K2HF (P4/mmm), +2% biaxial strain in the (110) plane / DFT-HSE06 / calculated direct band gap: 5.245 eV
Li4SrSe2I2 (P4/mmm), ε_[110] = -1%, uniaxial / DFT-PBEsol / calculated direct band gap: 1.985 eV
tetragonal SnTiO3 (P4mm) / DFT-PBEsol / calculated direct band gap: 2.097 eV
LaYAl2O6 (R32), ε_[0001] = +2.4%, uniaxial / LAK / calculated direct band gap: 5.384 eV
Li2SrMgAsPO8 (P3) / DFT-PBEsol / calculated direct band gap: 4.369 eV
BaSrTi2O6 (P4mm) / DFT-PBE / calculated direct band gap: 1.905 eV; vs observed: BaSrTi2O6 (alloy, Pm-3m): smallest direct gap 3.96 eV (film, optical transmittance)
Bi2S3, nanosheet, uniaxial ε = +1.5% along the shortest lattice translation / DFT-PBE / calculated direct band gap: 1.457 eV
cubic perovskite KMgF3, biaxially strained by +1% in the (110) plane / HSE06@PBE / calculated direct band gap: 9.341 eV
AlBN2 (Pmm2) / HSE06@PBE / calculated direct band gap: 4.279 eV
In2PAs (P-4m2), at 4 GPa / HSEsol / calculated direct band gap: 0.931 eV
TiSi3O8 (C2) / DFT-PBE / calculated direct band gap: 4.449 eV
AuCu3OS (R3m) / DFT-HSE06 / calculated direct band gap: 2.471 eV
K2Se3 (Cmc21), -2% biaxial strain in the (010) plane / HSE06@PBE / calculated direct band gap: 1.397 eV
Ga3AlP4 (Pmm2) / HSE06@PBE / calculated direct band gap: 2.281 eV
GeSiO4 (C2221), +2% biaxial strain in the (001) plane / revPBE+D3 / calculated direct band gap: 3.954 eV
In3GaTe4 (I422), ε_[001] = -0.8%, uniaxial / LAK (remark: doubtful: the gap is so narrow that the bands may be crossed or inverted) / calculated direct band gap: 0.131 eV